| Compound | Space group | Method | Remark | Result | lab value |
|---|---|---|---|---|---|
| PtY₈ | P-62m | r²SCAN | - | calculated band gap 0.00 eV | - |
| CaPtYZn | Amm2 | r²SCAN | - | colour CIELAB (L*) 82; colour CIELAB (a*) 4; colour CIELAB (b*) 10; colour CIELAB (C*) 10 | - |
| Lu₇Pd₂Te₂ | Imm2 | r²SCAN | - | electrons per atom (filled shells, Te 5s) 1.6; band centre from the Fermi level (filled shells, Te 5s) -12.64 eV; electrons per atom (filled shells, Te 5p) 4.4; band centre from the Fermi level (filled shells, Te 5p) -4.35 eV | - |
| La6Ge2AsSe3 | C2/m | r2SCAN+rVV10 | - | shear modulus 40.1 GPa; Young's modulus 101 GPa; Poisson ratio 0.25; density 6.07 g/cm³; hydrostatic bulk modulus 67.4 GPa; universal anisotropy index 1.1 | - |
| Rb3Pr2TbS6 | C2/m | r2SCAN+rVV10 | - | electron density of states mass 1.3 m_e; effective density of conduction states at 300 K 3.9e+19 per cm³; distance to the next conduction band 0.36 eV; hole mass 0.94 m_e; hole density of states mass 1.8 m_e; effective density of valence states at 300 K 6.1e+19 per cm³ | - |
| CrS₄Ti | C2/m | r2SCAN + spin-orbit coupling | - | magnetic anisotropy constant 0.080 MJ/m³; magnetic anisotropy energy 0.055 meV per magnetic atom; magnetic anisotropy field 0.86 T; magnetic hardness parameter 1.35; bound on the energy product 11 kJ/m³; spin magnetisation 0.23 T | - |
| AsCs₂In | Amm2 | r2SCAN+rVV10 | - | energy above hull 85 meV/atom; cohesive energy 2.29 eV/atom; density 4.43 g/cm³ | - |
| Al₄Au₃Ca₂Mg | P-4m2 | r²SCAN | - | resistivity times mean free path along worst axis 15.9 ×10⁻¹⁶ Ω m² | - |
| PaRb₂Te₄Th | P2/m | r2SCAN+rVV10 | - | states at Fermi level with spin-orbit coupling 0.54 per eV per atom | - |
| ClIORb₄ | Cmcm | r2SCAN+rVV10 | - | formation energy -1.61 eV/atom | - |
| CoIr₆Zn | C2/m | r²SCAN | metallic, and in good metals electrons carry most of the heat | bulk over shear modulus 1.95; longitudinal sound speed 5.21 km/s; transverse sound speed 2.87 km/s; mean sound speed 3.20 km/s; Debye temperature 398 K; minimum lattice thermal conductivity 1.1 W/(m K) | - |
| C₂₀H₁₄F₄I₂N₄O₂ | P-1 | r2SCAN+rVV10 | - | volume 11.3 Å³/atom | volume = 11.90 Å³/atom (150 K, diffraction) |
| SrCoIrP2 | I-4m2 | r²SCAN | - | states at Fermi level with spin-orbit coupling 0.45 per eV per atom | - |
| Au₂K₂Se₄U | C2/m | r2SCAN+rVV10 shifted to the HSE06 gap | - | refractive index at long wavelengths 2.71; electronic permittivity 7.36; refractive index at 589 nm 3.03; birefringence at long wavelengths 0.285; birefringence at 589 nm 0.574; onset of direct absorption at 1 per μm 1.21 eV | - |
| MoO₆Ra₂Ta | Fm-3m | HSE06 | - | calculated least direct gap 2.24 eV | - |
| Au₂Ni | I4/mmm | r²SCAN | - | field gradient Vzz (Ni) -9.13 ×10²¹ V/m²; field gradient's asymmetry (Ni) 0.11; quadrupole coupling size (Ni) 35.8 MHz; highest NQR line (Ni) 17.9 MHz | - |
| WMo3Se4S4 | P3m1 | r2SCAN+rVV10 | - | field gradient Vzz (W) -19.0 ×10²¹ V/m²; field gradient's asymmetry (W) 0.00 | - |
| Ba₂LaNbO₆ | Pn-3 | r²SCAN | - | nearest neighbours (Nb–O) 2.00 Å; nearest neighbours (La–O) 2.38 Å; nearest neighbours (Ba–O) 2.76 Å | - |
| Ag₂Al₂Y | I4/mmm | r²SCAN | - | bulk modulus 88 GPa | - |
| YPd2Ge2 | P4/nmm | r²SCAN | - | interband ε2 (0.5 eV) 60; interband ε2 (0.75 eV) 33; interband ε2 (1 eV) 25; interband ε2 (1.25 eV) 24; interband ε2 (1.5 eV) 20; interband ε2 (2 eV) 11 | - |
| Co₂GaScY | Imm2 | r²SCAN | - | elastic constant (C11) 161 GPa; elastic constant (C12) 88.3 GPa; elastic constant (C13) 77.1 GPa; elastic constant (C22) 172 GPa; elastic constant (C23) 61.3 GPa; elastic constant (C33) 113 GPa | - |
| Cs₃F₇Mn | P4/mbm | r2SCAN+U | - | mean Bader charge (Cs) 0.93 e; mean Bader charge (Mn) 2.26 e; mean Bader charge (F) -0.72 e | - |
| ScMg5Pd6 | P2/m | r²SCAN | - | mean Bader basin volume (Sc) 10.2 Å³; mean Bader basin volume (Mg) 5.6 Å³; mean Bader basin volume (Pd) 25.8 Å³ | - |
| Ag₃GaMg₃Zn₂ | P-62m | r²SCAN | - | mean Bader charge (Mg) 1.54 e; mean Bader charge (Ag) -0.84 e; mean Bader charge (Zn) -0.33 e; mean Bader charge (Ga) -1.45 e | - |